First-principles data

Compound & Space group & Case & Functional & Remark & Result & lab value \\
\hline
NiRu & R-3m & - & LAK & doubtful: it includes the strain energy of another functional's geometry & formation energy 0.24 eV/atom & - \\
Co$_{3}$NiSi$_{8}$ (cobalt nickel silicide) & C2/m & - & r²SCAN+rVV10 & - & density of electronic states g(E) within roughly 0.4 eV on either side of the Fermi level 0.262 states/eV per atom & - \\
BaAl$_{2}$HfO$_{6}$ (barium aluminum hafnium oxide) & P4/mmm & - & revTPSS & - & CBM effective mass 0.52 m₀ & - \\
GeTiO$_{3}$ & Amm2 & - & MS2 & - & calculated E$_{g}$^dir 2.602 eV & - \\
wurtzite MgTe & P6$_{3}$mc & uniaxial strain ε = +3% along [1$\bar{1}$00] & r²SCAN+rVV10 & - & volume 33.7 A^3/atom & unstrained MgTe (P63mc): volume 33.00 Å³/atom (diffraction) \\
MgSnO$_{2}$ (magnesium tin oxide) & Pm & - & rev-vdW-DF2 & - & formation energy -1.92 eV/atom & - \\
Co2SnO4 & Imma & on the lattice of Co2RuO4 & HSE03 & - & highest spin moment of any atom 2.576 μB & unstrained Co2SnO4 (alloy, Fd-3m): ordered moment 2.57 μB (for Co, 1.6 K, neutron powder diffraction) \\
HfTe$_{2}$ (hafnium telluride) & P$\bar{3}$m1 & uniaxial strain ε = -4.5% along [1$\bar{1}$00] & LDA+SOC & - & density of electronic states g(E) within roughly 0.2 eV on either side of the Fermi level 0.352 states/eV per atom; ⟨v$_{F}$⟩ 5.232 10⁵ m/s & - \\
GaAlNP & R3m & - & DFT (PBE) & - & volume 15.9 A^3/atom & - \\
Sb$_{4}$STe$_{5}$ & Pm & - & PET-OMat-S+D3(BJ) (machine-learned potential) & without LO-TO splitting & highest phonon wavenumber at q = 0 (without LO–TO splitting) 218 1/cm & - \\
Mg3Pb5S7Se & R3m & -0.8% biaxial strain in the (0001) plane & r2SCAN meta-GGA & - & energy difference ΔE with respect to the unstrained lattice 1.035 meV/atom; mean in-plane stress σ$_{∥}$ (positive = tensile) -0.832 GPa & - \\
LiF$_{2}$H & R$\bar{3}$m & -2% isotropic strain within the (0001) plane & DFT (PBE) & - & min. optical phonon freq. at Γ (imag. as negative) 156.0 1/cm; one-third of the trace of the high-frequency dielectric tensor 1.923; n$_{∞}$ (orientational average) 1.387; birefringence (n$_{e}$ − n$_{o}$) 0.106 & unstrained LiF2H (R-3m): refractive index 1.408 (at 589 nm, greatest principal value) \\
TiSnO$_{2}$Se & Pmm2 & - & r2SCAN meta-GGA & doubtful: it relaxed to a cell whose proportions differ from the given one's by over 8% & formation energy -1.75 eV/atom & - \\
PtSi & Pmmn & at 8 GPa & PW91 & - & calculated electronic band gap 0.00 eV & PtSi (B31, Pnma) at ambient pressure: band gap 0 eV (a metal, no gap) \\
HfTiO$_{4}$ (hafnium titanium oxide) & Cm & - & SevenNet-0+D3(BJ) (machine-learned potential) & - & formation energy -3.31 eV/atom & HfTiO4 (orthorhombic alpha-PbO2 type, disordered, Pbcn): formation enthalpy -2034 kJ/mol (powder, 298 K, oxide-melt solution calorimetry with tabulated oxide enthalpies) \\
YB$_{3}$O$_{6}$ & Ibam & (100)-plane biaxial strain: +2.4%, cell clamped out of plane & r2SCAN meta-GGA & - & CBM effective mass 1.09 m₀ & - \\
Bi$_{3}$SbTe$_{6}$ & R3m & -2% isotropic strain within the (0001) plane & DFT-LDA & - & calculated electronic band gap 0.27 eV & - \\
w-InN & - & -2.4% isotropic strain within the (11$\bar{2}$0) plane & MACE-MPA-0 (machine-learned potential) & without LO-TO splitting & highest phonon wavenumber at q = 0 (without LO–TO splitting) 561 1/cm & InN (F-43m): highest zone-centre phonon 457 cm⁻¹ (film, Raman scattering) \\
hcp Ta & P6$_{3}$/mmc & - & AM05 & - & density of electronic states g(E) within roughly 0.2 eV on either side of the Fermi level 1.248 states/eV per atom; energy relative to bcc 295.3 meV/atom & - \\
Zn$_{3}$HgS$_{2}$Se$_{2}$ & P3m1 & - & Stillinger-Weber (force field) & - & volume 22.7 A^3/atom & - \\
Fe$_{2}$PCl & P4mm & in the unit cell of Mn$_{2}$PCl & rev-vdW-DF2 & - & net magnetic moment μ 0.00 Bohr magnetons per atom & - \\
In2Ga2SSe3 & P3m1 & -3% uniaxial strain along [11-20] & SevenNet-0+D3(BJ) (machine-learned potential) & - & min. optical phonon freq. at Γ (imag. as negative) 15.29 1/cm & - \\
InGa2AlO6 & R3 & - & WC & - & formation energy -2.13 eV/atom & - \\
ScInYN$_{3}$ (scandium indium yttrium nitride) & P$\bar{3}$m1 & - & DFT (PBE) & without LO-TO splitting & highest phonon wavenumber at q = 0 (without LO–TO splitting) 585 1/cm & - \\